Calculated properties

## Co2PtNiSi4 (space group Pm)
LDA results
density of states within about 0.2 eV of the Fermi level: 0.261 states/eV per atom

## willemite-II Si3N4 (space group I-43d), +1.5% biaxial strain in the (111) plane
MACE-MPA-0 (machine-learned potential) results
volume: 10.0 Å³/atom
observed: unstrained Si3N4 (P63/m): volume 10.40 Å³/atom (295 K, diffraction)

## BiAlO3 (space group R3m)
GGA-PBEsol results
energy of formation: -2.16 eV/atom

## ordered EuS0.5Te0.5 (space group P4/mmm)
GGA-PBE results
net moment: 3.49 μB/atom

## scandium orthoaluminate (space group R32), biaxial ε∥ = -1%, (0001) plane
PET-OMAD-S+D3(BJ) (machine-learned potential) results
energy relative to the unstrained cell: 2.648 meV/atom
mean in-plane stress, positive in tension: -4.337 GPa

## SnTa2S4Se2, free-standing 2D crystal
GGA-PBE results
remark: doubtful: it includes the strain energy of another functional's geometry
energy of formation: -0.72 eV/atom

## Fe5Co4Ni (space group P4/mmm), +1% biaxial strain in (001), no Poisson relaxation
GGA-PBEsol results
mean distance to the nearest neighbour: 2.437 Å
shortest distance from Co to its first shell of neighbours: 2.426 Å
longest distance from Co to its first shell of neighbours: 2.847 Å

## Ti2NbGe6 (space group C222), -1% biaxial strain in the (010) plane
TPSS results
volume: 15.7 Å³/atom

## Li2ThN2 (space group P-3), at 6 GPa
r²SCAN results
hole mass (harmonic mean over directions): 0.890 m_e

## InGaBAs3 (space group P3m1), on the lattice of InGaBP3
GGA-PBEsol results
mean distance to the nearest neighbour: 2.214 Å
mean distance from the As site to its first shell of neighbours: 2.289 Å

## Ni2MnTl (space group Fm-3m)
GGA-PBE results
density: 10.83 g/cm³
mean distance to the nearest neighbour: 2.657 Å
lattice constant a: 6.136 Å
mean distance from the Tl site to its 8 nearest neighbours: 2.657 Å

## ordered Sn0.5Si0.5O2 (space group C2/m)
SevenNet-l3i5 (machine-learned potential) results
shear modulus (Hill average): 102.4 GPa
Young's modulus (Hill average): 259.1 GPa
highest zone-centre vibration of the computed cell: 848.5 cm⁻¹
energy relative to the Pmn21 order: -3.477 meV/atom

## TiMoSi2 (space group P21/m), [001] axis strained uniaxially by -2.4%
GGA-PBEsol results
lattice constant a: 4.855 Å
lattice constant b: 4.021 Å
lattice constant c: 5.758 Å
density: 5.909 g/cm³
mean distance to the nearest neighbour: 2.507 Å
shortest distance from Mo to its first shell of neighbours: 2.515 Å

## Fe6CoPt (space group P4/mmm), biaxial ε∥ = +1%, (001) plane
r²SCAN results
computed band gap: 0.00 eV

## Pt3Ni3Ge2Si (space group Pm), biaxial ε∥ = -3%, (001) plane
GGA-PBEsol results
longest distance from Ge to its first shell of neighbours: 2.788 Å
strain normal to the (001) plane: 3.979 %

## Ag2CoSb (space group Fm-3m)
GGA-PBE results
remark: not the ground state
energy of formation: 0.46 eV/atom